{"formula": "V4ZnAlC2", "sg": "P-6m2", "case": "+1% uniaxial deformation along [1-100]", "xc": "r²SCAN", "volume [Å³/atom]": 12}
{"formula": "GeSi4C2", "sg": "R3m", "case": "+1.5% equibiaxial strain in (0001)", "xc": "rev-vdW-DF2", "computed band gap [eV]": 0.0}
{"formula": "CaRh3Ge2", "sg": "P6/mmm", "case": "-2% uniaxial deformation along [0001]", "xc": "OFR2", "volume [Å³/atom]": 17}
{"formula": "VNi2Ga", "sg": "P4/mmm", "xc": "r²SCAN", "density of states within about 0.2 eV of the Fermi level [states/eV per atom]": 0.912, "mean Fermi velocity [10⁵ m/s]": 3.208, "shear modulus (Hill average) [GPa]": 73.13, "Young's modulus (Hill average) [GPa]": 195.3, "elastic constant C11 [GPa]": 273.9, "elastic constant C12 [GPa]": 137.8}
{"formula": "Pb2Si6C7Ge", "sg": "R3m", "xc": "PET-OMAD-S (machine-learned potential)", "volume [Å³/atom]": 13}
{"formula": "manganese tetraboride", "sg": "Pnnm", "case": "uniaxially strained by +2.25% along [100], zero transverse strain", "xc": "r2SCAN+rVV10", "net magnetic moment [μB/atom]": 0.1}
{"formula": "InAl3PBi3", "sg": "Pmm2", "xc": "SCAN+rVV10", "computed band gap [eV]": 0.0}
{"formula": "FeCoPtNi", "sg": "Pmmm", "case": "(001) in-plane biaxial strain of +1%, no out-of-plane cell relaxation", "lab value": "unstrained FeCoPtNi (alloy, Fm-3m): saturation moment per atom 1.452 μB (50 K, isothermal magnetization)", "xc": "GGA-PBEsol", "net magnetic moment [μB/atom]": 1.4}
{"formula": "Ca3Cu2Zn2P4", "sg": "P-3m1", "xc": "PET-OMAD-S (machine-learned potential)", "shear modulus (Hill average) [GPa]": 49.66, "Young's modulus (Hill average) [GPa]": 122.2, "elastic constant C11 [GPa]": 172.9, "elastic constant C12 [GPa]": 44.56, "elastic constant C13 [GPa]": 38.31, "elastic constant C33 [GPa]": 108.4}
{"formula": "In2AsPS6", "sg": "Pmmn", "xc": "GGA-PBEsol", "mean electron effective mass [m_e]": 0.81}
{"formula": "Pb5CdSeTe5", "sg": "P3m1", "case": "-1.6% equibiaxial strain in (0001)", "xc": "GFN1-xTB (tight binding)", "volume [Å³/atom]": 29}
{"formula": "LiZr3O6", "sg": "Cm", "xc": "MACE-MPA-0 (machine-learned potential)", "lowest optical phonon at the zone centre (negative if imaginary) [cm⁻¹]": 77.95}
{"formula": "BaSnO3", "sg": "R-3m", "xc": "SevenNet-0 (machine-learned potential)", "formation energy [eV/atom]": -2.2}
{"formula": "Cs2GeCl5Br", "sg": "I4mm", "case": "+3% uniaxial deformation along [001]", "xc": "r²SCAN", "volume [Å³/atom]": 32}
{"formula": "Ag7Mg", "sg": "Fmmm", "xc": "rMS-RPBEl", "volume [Å³/atom]": 17}
{"formula": "HfTaV2O6", "sg": "R3", "xc": "PBEsol+DMFT", "remark": "not the ground state", "computed band gap [eV]": 0.0}
{"formula": "ordered Al0.5Ga0.5N", "sg": "P3m1", "case": "-1.2% uniaxial deformation along [0001]", "xc": "HSE06@PBE", "computed band gap [eV]": 4.3}
{"formula": "ordered Al0.5In0.5S", "sg": "R3m", "xc": "TPSSh", "computed band gap [eV]": 0.4}
{"formula": "AlMo5", "sg": "Cmmm", "case": "+0.75% equibiaxial strain in (010)", "xc": "HSEsol", "computed band gap [eV]": 0.0}
{"formula": "BaSnZr2O6", "sg": "Amm2", "xc": "LDA", "remark": "doubtful: it includes the strain energy of another functional's geometry", "formation energy [eV/atom]": -3.2}
{"formula": "L12 Pt3Ga", "case": "under +4.5% shear between [110] and [001]", "xc": "LDA", "density of states within about 0.2 eV of the Fermi level [states/eV per atom]": 0.644, "mean Fermi velocity [10⁵ m/s]": 3.505, "energy relative to the unstrained cell [meV/atom]": 10.78, "shear stress [GPa]": 5.256}
{"formula": "Al4TaC5", "sg": "I4/m", "xc": "HISS", "density of states within about 0.2 eV of the Fermi level [states/eV per atom]": 0.382}
{"formula": "SnCdSe2", "sg": "P3m1", "case": "lattice fixed to that of PbCdSe2", "xc": "r²SCAN", "mean distance to the nearest neighbour [Å]": 2.751, "mean distance from the Sn site to its 4 nearest neighbours [Å]": 2.942}
{"formula": "tetragonal InTe", "sg": "I4/mcm", "case": "+0.8% uniaxial strain along [001]", "xc": "GGA-PBEsol", "energy relative to the unstrained cell [meV/atom]": 0.312, "uniaxial stress, positive in tension [GPa]": 0.427}
{"formula": "W3VTe8", "sg": "P-6m2", "xc": "rev-vdW-DF2", "largest spin moment on one atom [μB]": 0.828}
{"formula": "Cd2LaInSi", "sg": "I4mm", "xc": "optB86b-vdW", "remark": "doubtful: it includes the strain energy of another functional's geometry", "formation energy [eV/atom]": -0.3}
{"formula": "Hf2CrZn", "sg": "P4/mmm", "xc": "MACE-MPA-0 (machine-learned potential)", "formation energy [eV/atom]": -0.1}
{"formula": "AgSnBi", "sg": "I4mm", "xc": "r2SCAN+rVV10", "density of states within about 0.2 eV of the Fermi level [states/eV per atom]": 0.434}
{"formula": "Y4HfRh5", "sg": "P4/mmm", "case": "+1% uniaxial deformation along [001]", "xc": "r²SCAN", "density of states within about 0.2 eV of the Fermi level [states/eV per atom]": 0.458, "uniaxial stress, positive in tension [GPa]": 1.742}
{"formula": "InBiS2", "sg": "R-3m", "case": "+1.6% equibiaxial strain in (0001)", "xc": "r²SCAN", "strain normal to the (0001) plane [%]": -0.488}
{"formula": "Cs2Fe3SnF12", "sg": "R-3m", "xc": "PBE+U", "formation energy [eV/atom]": -2.8}
{"formula": "Ru2BiO6", "sg": "P-31m", "case": "+1% equibiaxial strain in (0001)", "xc": "r²SCAN", "strain normal to the (0001) plane [%]": -1.592}